Calculated properties

Sr2CuPdAl6 in Amm2, No. 38 | PET-MAD-S 1.6 (machine-learned potential) | formation energy per atom -0.44 eV atom⁻¹
CdGaAsS in R3m, No. 160, +2% (0001) biaxial strain, out-of-plane dimension fixed | evGW0@PBEsol | theoretical smallest direct gap 1.187 eV
Cd2Si in Fm-3m, No. 225 | DFT-PBEsol | formation energy per atom 0.20 eV atom⁻¹
GaAl2Sb3 in P3m1, No. 156, under an applied pressure of 4 GPa | GW (G₀W₀@PBE) | theoretical smallest direct gap 1.303 eV
Heusler HfCo2Ga, -2% strain applied along the [111] axis | LDA (VWN) | net magnetization 0.20 Bohr magnetons per atom; vs experiment: unstrained HfCo2Ga (Fm-3m): saturation moment per atom 0.15 μB
Zr2CoSi2 in C2/m, No. 12, +1.6% strain applied along the [010] axis | DFT-PBEsol | density of electronic states g(E) within roughly 0.2 eV on either side of the Fermi level 0.697 states/eV per atom | total energy per atom referenced to zero strain 2.173 meV per atom | uniaxial stress (tension positive) 2.944 GPa
YAuO2 in R-3m | hybrid DFT (HSE06) | theoretical E_gap 3.67 eV
Li2CdI4 in P-42m, No. 111 | DFT-PBEsol | elastic modulus C13 11.07 GPa | elastic modulus C33 17.22 GPa | elastic modulus C44 8.20 GPa | νH 0.315 | longitudinal sound velocity vl (polycrystalline) 2.100 km s⁻¹ | polycrystalline shear wave velocity 1.091 km s⁻¹